DFT results

| formula | space group | case | theory | remark | result | observed |
|---|---|---|---|---|---|---|
| ScIn$_3$S$_6$ | R3, no. 146 | antimony dopant on a sulfur site (Sb$_{S}$) (site 2 of 2), 1 in 18 | GGA-PBEsol | - | calculated largest energy gap near the Fermi level 0.320 eV; calculated HOMO-LUMO energy gap ΔE$_{HL}$ 0.000 eV | - |
| 8H-SiC | - | tin dopant on a silicon site (Sn$_{Si}$) (site 4 of 4), 12.5% Sn | GGA-PBEsol | - | calculated largest energy gap near the Fermi level 0.370 eV; calculated HOMO-LUMO energy gap ΔE$_{HL}$ 0.370 eV | undoped SiC (8H, P63mc): band gap 2.86 eV (indirect, exciton gap) |
| PbTi2O5 | Pmmn | neutral Ti vacancy, 32-atom cell | GGA-PBEsol | doubtful | calculated largest energy gap near the Fermi level 0.982 eV | - |
| stannite Cu2ZnGeSe4 | I-42m | Fe substituting for Zn, 1 in 4 | MN15 | - | calculated largest energy gap near the Fermi level 2.426 eV; calculated HOMO-LUMO energy gap ΔE$_{HL}$ 2.426 eV; net spin magnetic moment per cell 4 Bohr magnetons; highest spin magnetic moment among all atomic sites 3.493 Bohr magnetons | undoped Cu2ZnGeSe4 (tetragonal): band gap 1.63 eV |
| Cd$_4$ZnSSe$_4$ | R3m, no. 160 | - | r2SCAN+rVV10 | - | calculated largest energy gap near the Fermi level 1.040 eV; calculated HOMO-LUMO energy gap ΔE$_{HL}$ 1.040 eV | - |
| 3R-MoS2 | R3m | - | optB88-vdW | - | calculated largest energy gap near the Fermi level 0.899 eV; calculated HOMO-LUMO energy gap ΔE$_{HL}$ 0.899 eV | - |
| GaAl$_2$As$_3$ | P3m1, no. 156 | neutral vacancy on the aluminum sublattice (V$_{Al}$) (site 2 of 2), 24-atom cell | rSCAN | - | calculated largest energy gap near the Fermi level 1.277 eV; calculated HOMO-LUMO energy gap ΔE$_{HL}$ 0.000 eV | - |
| LiNbO$_2$ | P6$_3$/mmc, no. 194 | lead dopant on a niobium site (Pb$_{Nb}$), 1 in 8 | HSE06 | doubtful | calculated largest energy gap near the Fermi level 0.475 eV | - |
| Mo$_2$RuSe$_4$ | P$\bar{1}$, no. 2 | sulfur dopant on a selenium site (S$_{Se}$) (site 4 of 4), 1 in 16 | HSE06 | - | calculated largest energy gap near the Fermi level 0.948 eV; calculated HOMO-LUMO energy gap ΔE$_{HL}$ 0.948 eV | undoped Mo2RuSe4 (Chevrel phase, R-3): band gap 1.3 eV |
| BaSbSe$_2$F | P2$_1$/c, no. 14 | rubidium dopant on a barium site (Rb$_{Ba}$), 1 in 8 | r2SCAN+D4 | - | calculated largest energy gap near the Fermi level 1.454 eV; calculated HOMO-LUMO energy gap ΔE$_{HL}$ 0.000 eV | - |
| rhombohedral Bi2Te3 | R-3m | Ta substituting for Bi, 1 in 14 | vdW-DF2 | doubtful: the moment doesn't fit the electron count, so bands are partly filled on this k-mesh | calculated largest energy gap near the Fermi level 0.643 eV; calculated HOMO-LUMO energy gap ΔE$_{HL}$ 0.000 eV | undoped Bi2Te3 (rhombohedral, R-3m): band gap 0.14 eV (ceramic, 300 K, FTIR optical absorption) |
| CsKMgPb | Pm, no. 6 | - | r²SCAN | - | calculated largest energy gap near the Fermi level 0.222 eV; calculated HOMO-LUMO energy gap ΔE$_{HL}$ 0.222 eV | - |